Computed values

According to PBEsol+D3(BJ), trigonal Cd8S7Se in P3m1, #156 ([1-100] axis strained uniaxially by +1.5%) has a volume of 24.9 Å3/atom.

At the PBE+D3 level, tetragonal AgLiO in I4/mmm, #139 shows a volume of 13.3 Å3/atom.

At the GGA-PBEsol level, monoclinic TiMgSe3 in Cm, #8 shows a volume of 22.0 Å3/atom.

At the PET-OMat-S (machine-learned potential) level, tetragonal Ni2B in I4/mcm, #140 ((110)-plane biaxial strain: +2%) shows a volume of 9.0 Å3/atom. Experiment gives unstrained Ni2B (I4/mcm) a volume of 8.82 Å³/atom (diffraction).

At the GGA-PBE level, InGaAlSb3 in P3m1 (+3.6% uniaxial strain along [11-20]) shows a volume of 33.2 Å3/atom.

According to MACE-MPA-0 (machine-learned potential), Zr3Ti4N7 in R3m (+3% uniaxial strain along [0001]) has a volume of 10.8 Å3/atom.

At the LDA level, rhombohedral BiKO2 in R-3m, #166 shows a volume of 16.5 Å3/atom. Experimentally, BiKO2 (C2/c) has a volume of 18.92 Å³/atom (diffraction).

According to GGA-PBE, rhombohedral InLiCl4 in R-3m, #166 (external pressure of 2 GPa) has a volume of 22.2 Å3/atom.

According to GGA-PBEsol, tetragonal PbTiSr2O6 in P4/mmm, #123 has a volume of 13.4 Å3/atom.

At the r²SCAN level, high tridymite (SiO2) ((10-10)-plane biaxial strain: +0.8%) shows a volume of 17.0 Å3/atom. Measurements on unstrained SiO2 (P63/mmc) find a volume of 15.23 Å³/atom (diffraction).

According to GGA-PBE, rutile VO2 in P42/mnm, #136 (collinear AFM, moments changing sign from one (101) plane to the next) has a volume of 9.9 Å3/atom. Measurements on VO2 (P42/mnm) find a volume of 9.77 Å³/atom (diffraction).

At the GGA-PBE level, tetragonal AlGaLa2O6 in P4/mmm, #123 shows a volume of 11.5 Å3/atom.

According to WC, defect chalcopyrite Ga2CdTe4 in I-4, #82 has a volume of 31.2 Å3/atom. Experiment gives it a volume of 31.32 Å³/atom (diffraction).

At the GGA-PBEsol level, trigonal In6P2As3Sb in P3m1, #156 shows a volume of 22.7 Å3/atom.

At the GGA-PBEsol level, monoclinic ScMg4RbAs4 in P2/m, #10 ((001)-plane biaxial strain: +3%) shows a volume of 24.3 Å3/atom.

According to GGA-PBEsol, hexagonal ZrSiC2 in P63mc, #186 has a volume of 13.1 Å3/atom.

At the PET-OMat-S (machine-learned potential) level, tetragonal AlGaCoPd in P4mm, #99 (external pressure of 4 GPa) shows a volume of 13.0 Å3/atom.

At the GGA-PBEsol level, trigonal Bi2AlIn in P3m1, #156 shows a volume of 34.7 Å3/atom.

At the MACE-MPA-0 (machine-learned potential) level, hcp V in P63/mmc, #194 shows a volume of 13.6 Å3/atom. Measurements on V (Im-3m) find a volume of 13.88 Å³/atom (diffraction).

According to GGA-PBEsol, monoclinic CrNaO2 in C2/m, #12 ([001] axis strained uniaxially by +3%) has a volume of 10.2 Å3/atom.

According to PW91, Rh has a volume of 14.1 Å3/atom. In experiments on it, the volume is 13.75 Å³/atom (diffraction).

According to SevenNet-0 (machine-learned potential), orthorhombic NbNF in Pmn21, #31 has a volume of 13.3 Å3/atom.

According to r²SCAN, CsCl-type CsBr in Pm-3m, #221 (external pressure of 1 GPa) has a volume of 38.3 Å3/atom.

At the SevenNet-0 (machine-learned potential) level, MgPt4Sn in F-43m shows a volume of 18.0 Å3/atom.